Calculated properties

| compound | symmetry | system | observed | functional | computed minimum direct band gap [eV] | directionally averaged hole effective mass (harmonic mean) [mₑ] | strain energy per atom [meV per atom] | shear stress component [GPa] |
|---|---|---|---|---|---|---|---|---|
| wurtzite gallium phosphide | P63mc | under +2.25% shear between [1-100] and [11-20] | GaP (wurtzite, P63mc): band gap 2.13 eV (nanostructure, 4 K); unstrained GaP (F-43m): hole mass 0.5 m_e (298 K) | HSE | 2.089 | 0.292 | 1.854 | 1.307 |